DFT results

| Formula | Symmetry | expt. | Method | Remark | Result |
|---|---|---|---|---|---|
| orthorhombic NiSi | Pnma, No. 62 | band gap 0 eV (a metal, no gap) | PBEsol | - | calculated band gap 0.00 eV |
| Rb₄NaLu₃Ta₂O₁₂ | P2₁2₁2, No. 18 | - | r2SCANh | without LO-TO splitting | highest zone-center phonon 720 cm⁻¹ |